Calculated properties

When S substituting for O (3-fold site) in NaLa2C3O9F (P-6m2) (1 in 27) is calculated with PBEsol+D3(BJ), the calculated widest band gap in the vicinity of the Fermi level is 3.385 eV and the calculated gap between the highest occupied and lowest unoccupied levels is 3.385 eV.

When a Cd dopant on a Zn site in cubic ZnO2 (substituted fraction x = 1/16) is calculated with LDA, the calculated widest band gap in the vicinity of the Fermi level is 2.121 eV and the calculated gap between the highest occupied and lowest unoccupied levels is 2.121 eV. Experimentally, ZnO2 (Pa-3) has a band gap of 4.6 eV (nanostructure, optical absorption).

We ran HSE06+D3(BJ) on a neutral Pb vacancy defect in trigonal La2PbCl2 (P-3m1) (30-atom supercell) (remark: doubtful: the moment doesn't fit the electron count, so bands are partly filled on this k-mesh) and found that its calculated widest band gap in the vicinity of the Fermi level is 0.451 eV, its calculated gap between the highest occupied and lowest unoccupied levels is 0.000 eV, its total magnetic moment per cell is 0.500 μ_B and its maximum local spin moment is 0.037 μ_B.

We ran r2SCAN+rVV10 on Hf3TiS7Se (Cm) and found that its calculated widest band gap in the vicinity of the Fermi level is 0.676 eV and its calculated gap between the highest occupied and lowest unoccupied levels is 0.676 eV.